According to rev-vdW-DF2, TeSe₂ (C2) (under biaxial strain of -1.5% in the (010) plane) (remark: doubtful: two programs disagree under rev-vdW-DF2) has a calculated E_g of 0.39 eV.
At the DFT-HSE06 level, GaSi₂Ge (R3m) shows a calculated E_g of 0.00 eV.
According to HSEsol, Sc3RuAg2 (P4/mmm) (-1% uniaxial strain along [001]) has a calculated E_g of 0.00 eV.
At the GW (G₀W₀@PBE) level, BaNiF₆ (R-3) shows a calculated E_g of 4.40 eV.
At the PBEsol+DMFT level, ordered Ba₀.₅Ca₀.₅TiO₃ (R3) shows a calculated E_g of 4.52 eV.
According to r2SCAN+D3(BJ)-ATM, Rb₂TlInO₄ (P2/m) (under biaxial strain of -2% in the (010) plane) has a calculated E_g of 1.74 eV.
At the AM05 level, Pt₂CuAl (Pmmm) shows a calculated E_g of 0.00 eV.
At the WC level, Sr₂CaSnTe₂Se₂ (P2/m) shows a calculated E_g of 1.59 eV.
According to HSE06+D3(BJ), ZrTe₂S₆ (C2/m) (under biaxial strain of -3% in the (001) plane) has a calculated E_g of 1.02 eV.
At the PBEsol+D3 level, Ga3AlPAs3 (Pmm2) (-1.5% uniaxial strain along [010]) shows a calculated E_g of 1.03 eV.
According to DFT-r2SCAN, C40 CrSi2 (P6222) (-3% biaxial strain in the (0001) plane, other dimensions held) has a calculated E_g of 0.65 eV. Experimentally, unstrained CrSi2 (C40, P6222) has a band gap of 0.35 eV (thermal gap, resistivity and Hall effect).
According to PBE0, Na₂BaP₂ (I4/mmm) has a calculated E_g of 1.35 eV.
According to DFT-PBEsol, ordered AlP₀.₂₅As₀.₂₅Sb₀.₅ (Cm) has a calculated E_g of 0.42 eV.
At the r2SCAN+SOC level, IrIn (Pm-3m) shows a calculated E_g of 0.00 eV.
According to DFT-HSE06, ordered Hg₀.₂₅Zn₀.₇₅Se₀.₂₅Te₀.₇₅ (P3m1) has a calculated E_g of 0.70 eV.
At the DFT-HSE06 level, YIrCoSi₂ (I-4m2) shows a calculated E_g of 0.00 eV.
At the DFT-PBEsol level, Sc2RuNi (P4/mmm) shows a calculated E_g of 0.00 eV.
According to WC, ordered Ga₀.₂Al₀.₈N (Imm2) (+0.5% strain applied along the [100] axis) has a calculated E_g of 3.11 eV.
At the WC level, NiTe₂ (Pa-3) (lattice fixed to that of PdTe₂) shows a calculated E_g of 0.00 eV. As measured, unstrained NiTe2 (P-3m1) has a band gap of 0 eV (a metal, no gap).
At the r2SCANh level, Na₃Ag₂AuF₆ (C2/m) (under biaxial strain of -0.8% in the (001) plane) shows a calculated E_g of 3.16 eV.
At the DFT-HSE06 level, Zr₂MoCu (P4/mmm) (lattice fixed to that of Zr₂MoAu) shows a calculated E_g of 0.00 eV.
According to DFT-HSE06, Co4P4SeS3 (R3) (+2.4% biaxial strain in the (10-10) plane) has a calculated E_g of 1.77 eV.
At the PBE0 level, rhombohedral silver fulminate (AgNCO) shows a calculated E_g of 4.98 eV.
At the DFT-PBEsol level, TiRhAl₂ (P-6m2) (lattice fixed to that of TiAgAl₂) shows a calculated E_g of 0.00 eV.
At the DFT-HSE06 level, PbAg₂SiS₃Se (P1) shows a calculated E_g of 2.11 eV.
According to DFT-HSE06, Ga4N3As (P3m1) (+1.5% uniaxial strain along [1-100]) has a calculated E_g of 0.00 eV.
At the mBJ level, Li3Lu2ScTe6 (P-31m) shows a calculated E_g of 1.31 eV.
At the optPBE-vdW level, ordered Sn₁.₅GeSi₀.₅N₄ (R3m) (under an applied pressure of 1.5 GPa) shows a calculated E_g of 0.53 eV.
According to WC, MnMoN₂ (P6₃/mmc) (remark: not the ground state) has a calculated E_g of 0.00 eV.
According to DFT-HSE06, TiRuAl₄ (Cmmm) has a calculated E_g of 0.00 eV.
According to DFT-r2SCAN, Sn₂As₂Te₅ (Cm) (lattice fixed to that of Sn₂Sb₂Te₅) has a calculated E_g of 0.00 eV.
According to HSE06+D3(BJ), H₂InBr₅ (P1) has a calculated E_g of 4.02 eV.